First-principles data

At the DFT-LDA level, ReMoTe4 (Cm) (+1.5% [010]/[100] shear strain) shows a DOS near EF (about ±0.2 eV) of 0.444 states/eV per atom.

According to WC, cubic CsSnBr3 (Pm-3m) (-2% uniaxial strain along [110]) has a hole effective mass mh* harmonically averaged over directions of 0.057 mₑ.

At the PET-OMat-S (machine-learned potential) level, hexagonal Lu2O3 ((0001) plane strained biaxially by -1.5%) shows a lowest zone-centre optic mode frequency (negative when imaginary) of 100.4 cm-1.

At the GFN1-xTB (tight binding) level, Ti5TaC6 (C2/m) shows an average volume per atom of 9.3 Å^3/atom.

At the r2SCAN meta-GGA level, ScNbS4 (P2/m) shows a calculated band gap Eg of 0.00 eV.

According to PET-OMAD-S (machine-learned potential), Ti3HfO8 (C2/m) has an average volume per atom of 10.8 Å^3/atom.

At the HSE06 hybrid DFT level, GeSi7 (R3m) shows a calculated band gap Eg of 1.12 eV.

According to DFT (PBE), Si2GeO6 (C222) has a calculated band gap Eg of 4.68 eV.

According to DFT (PBEsol), NiCoHfSi2 (I-4m2) ((110) plane strained biaxially by +1.2%) has a strain along the (110) plane normal of -0.968 %.

According to MACE-MPA-0 (machine-learned potential), Cd2BaPSb (P3m1) has an arithmetic mean of the Voigt and Reuss shear moduli of 20.85 GPa, a Hill-averaged Young's modulus of 53.98 GPa, an elastic tensor component C11 of 73.71 GPa, an elastic tensor component C12 of 32.55 GPa, an elastic tensor component C13 of 27.93 GPa and an elastic tensor component C33 of 70.22 GPa.

At the HSE06 hybrid DFT level, a two-dimensional structure of GeSSe (biaxially strained in plane by +0.8%) shows a calculated lowest direct bandgap of 1.494 eV.

Experiment gives unstrained HfBaN2 (P4/nmm) a smallest direct gap of 2.18 eV (298 K, diffuse reflectance). According to DFT-LDA, HfBaN2 (R3m) ((0001) plane strained biaxially by -1.2%) has a calculated lowest direct bandgap of 2.157 eV.